{"compound": "Ir₂RuWO₈", "space_group": "#65", "system": "neutral O vacancy (V_O) (next to 2 Ir and 1 Ru), 24 atoms per supercell", "method": "PBE", "DOS within ~0.4 eV of E_F [states/eV per atom]": 0.447}
{"compound": "SnCSi₆", "space_group": "#160", "system": "Sn-site Sb (Sb_Sn), 1-in-4 replacement", "method": "PBEsol", "length of lattice vector a [Å]": 7.484, "length of lattice vector c [Å]": 9.230, "⟨d_NN⟩ (dopant site, 4-fold coordination) [Å]": 2.459, "ΔV_atom/V_atom [%]": -0.006}
{"compound": "ZrHfC₂(110) surface", "space_group": "#123", "system": "11.6 Å slab", "method": "PBE", "surface formation energy [J/m²]": 1.8}
{"compound": "willemite-II Si3N4", "space_group": "I-43d", "system": "O substituting for N, 6.25% O", "method": "PBEsol", "remark": "doubtful", "cell spin magnetic moment [μB]": 0.036, "largest atomic spin magnetic moment [μB]": 0.002}
{"compound": "In₆As₅Sb(010) surface", "space_group": "#8", "system": "19.6 Å slab", "method": "PBEsol", "calculated E_g^dir [eV]": 0.272}
{"compound": "AlB2-type HfB2", "space_group": "P6/mmm", "system": "(11-20) surface, 7.8 Å film", "measured": "HfB2 (P6/mmm): work function = 3.85 eV", "method": "LDA", "electron work function [eV]": 4.5}
{"compound": "InAl", "space_group": "#123", "method": "PBE", "bulk resistivity × MFP, c direction [10⁻¹⁶ Ω m²]": 5.233}
{"compound": "barium tritelluride (BaTe₃)", "space_group": "#113", "method": "PBEsol", "calculated band-gap energy [eV]": 0.7}
{"compound": "Ga₃PAs₂", "space_group": "#156", "system": "neutral P vacancy (V_P) (site 1 of 2), pure-element reservoirs, 36-atom supercell", "method": "PET-OMat-S (machine-learned potential)", "defect formation energy [eV]": 3.1}
{"compound": "D022-ordered Ni₃Cr(100) surface", "system": "6.9 Å slab", "method": "PBEsol", "remark": "not the ground state", "surface formation energy [J/m²]": 2.9}
{"compound": "tantalum disulfide (TaS₂)", "space_group": "#166", "system": "two-dimensional crystal, 1L", "method": "PBE", "remark": "doubtful: it includes the strain energy of another functional's geometry", "E_f [eV atom⁻¹]": -1.1}
{"compound": "Ga2AlN2P", "space_group": "Cm", "system": "Si substituting for Ga (site 2 of 4), 1 in 8", "method": "PBE", "calculated HOMO-LUMO gap [eV]": 0.000}
{"compound": "PbSe", "system": "sheet", "method": "r2SCAN", "hole eff. mass (directional harmonic avg.) [m_e]": 0.148}
{"compound": "TiZrHfN₃(11-20) surface", "space_group": "#156", "system": "6.3 Å slab", "method": "r2SCAN", "DOS within ~0.2 eV of E_F [states/eV per atom]": 0.486}
{"compound": "Ba2YTaO6", "space_group": "Fm-3m", "measured": "a = 8.423 Å (powder, X-ray diffraction)", "method": "PBE", "length of lattice vector a [Å]": 8.516, "volumetric mass density [g cm⁻³]": 6.888, "mean nearest-neighbor separation [Å]": 2.236, "separation of the closest pair of atoms [Å]": 2.013}
{"compound": "Pt₂GeSi", "space_group": "#31", "method": "PBEsol", "E_f [eV atom⁻¹]": -0.6}
{"compound": "Ca4InAuN2", "space_group": "Amm2", "method": "WC", "atomic volume [Å^3/atom]": 20}
{"compound": "Al₃NiPt", "space_group": "#8", "system": "at a (11-20) biaxial strain of -0.5%", "method": "revPBE", "DOS within ~0.4 eV of E_F [states/eV per atom]": 0.238}
{"compound": "Sn2SiHfO8", "space_group": "Pmmm", "method": "PBEsol", "atomic volume [Å^3/atom]": 11}
{"compound": "tetragonal BiOCl", "space_group": "P4/nmm", "system": "sheet, 1 layer", "method": "SevenNet-0+D3(BJ) (machine-learned potential)", "E_f [eV atom⁻¹]": -1.4}
{"compound": "δ-titanium hydride(111) surface", "system": "23.0 Å slab", "method": "r2SCAN", "DOS within ~0.2 eV of E_F [states/eV per atom]": 0.602}
{"compound": "TiZrGe₂O₈", "space_group": "#71", "system": "Ge-site Al (Al_Ge), 1-in-6 replacement", "method": "PBE", "remark": "doubtful", "substitution energy [eV]": -1.9}
{"compound": "WTaTi₂Si₄", "space_group": "#25", "method": "PBEsol", "calculated band-gap energy [eV]": 0.0}
{"compound": "TaW", "system": "(100) film, about 11 Å thick, with Mo for the outermost Ta", "method": "LDA", "DOS within ~0.2 eV of E_F [states/eV per atom]": 1.233}